Simulation summary

DFT (r2SCAN) gives LaTiPt₂Zn [I-4m2] a log-log slope of magnetic moment versus volume of 2.83 and an incompressibility K of 123 GPa.
DFT (r2SCAN) predicts that Ca₅Si₂Sb [I4/mcm] has a log-log slope of magnetic moment versus volume of -0.15 and an incompressibility K of 43.2 GPa.
DFT (r2SCAN) predicts that LaScIn [P4/nmm] has a log-log slope of magnetic moment versus volume of 0.40 and an incompressibility K of 50.3 GPa.
DFT (r2SCAN) predicts that Ti₂CrNi [P4/mmm] has a log-log slope of magnetic moment versus volume of 5.23 and an incompressibility K of 138 GPa.
DFT (r2SCAN) gives HfV₄Mn₅ [P4/mmm] a log-log slope of magnetic moment versus volume of 1.61 and an incompressibility K of 82.7 GPa.
DFT (r2SCAN) gives Cu₃CrSe₄ [P-43m] a log-log slope of magnetic moment versus volume of 0.39 and an incompressibility K of 37.1 GPa.
DFT (r2SCAN) gives SrRuO3 [R-3c] a log-log slope of magnetic moment versus volume of 0.06 and an incompressibility K of 190 GPa. Measurements on SrRuO3 (Pnma) find a bulk modulus of 171.5 GPa (polycrystal, speeds of sound).
r2SCAN+U gives BiFeSbO₆ [P312] a log-log slope of magnetic moment versus volume of -0.30 and an incompressibility K of 136 GPa.